DFT results

## h-BN-type MgO, started as P63/mmc
GW (G0W0 from PBE) results
calculated smallest direct gap: 5.840 eV
measured: MgO (magnesia, Fm-3m): band gap = 7.8 eV

## Ru5Pt in Pmmn, #59, +1.5% biaxial strain in the (001) plane, other dimensions held
r2SCAN results
density of states within about 0.4 eV of the Fermi level: 0.972 states/eV per atom
energy relative to the unstrained cell: 14.11 meV/atom
mean in-plane stress, positive in tension: 10.78 GPa

## GaAl5As6 in Pmm2, #25, -3% biaxial strain in the (001) plane
PBE results
longest distance from As to its first shell of neighbours: 2.464 Å
strain normal to the (001) plane: 2.717 %

## PtPdNi2Ge4 in Pm, #6, +2.4% biaxial strain in the (001) plane
PBEsol results
longest distance from Ge to its first shell of neighbours: 2.987 Å
strain normal to the (001) plane: -2.490 %

## Rh2S3 in R-3c, at 1.5 GPa
vdW-DF results
remark: without LO-TO splitting
top optical phonon: 398 cm-1

## K2CaC2O6 in R-3m, #166, -1.5% biaxial strain in the (0001) plane
PET-OMAD-S (machine-learned potential) results
volume: 13.4 Å³/atom
measured: unstrained K2CaC2O6 (R-3m): volume = 13.83 Å³/atom (diffraction)

## RuPt in R-3m, #166, +1% biaxial strain in the (0001) plane
r2SCAN results
lattice constant a: 2.763 Å
lattice constant c: 13.27 Å
density: 16.82 g/cm³
mean distance to the nearest neighbour: 2.727 Å
shortest distance from Pt to its first shell of neighbours: 2.727 Å
longest distance from Pt to its first shell of neighbours: 2.763 Å

## GaAlAsSb in Pmm2, #25, on the lattice of GaAlPSb
HSE06 results
calculated smallest direct gap: 1.168 eV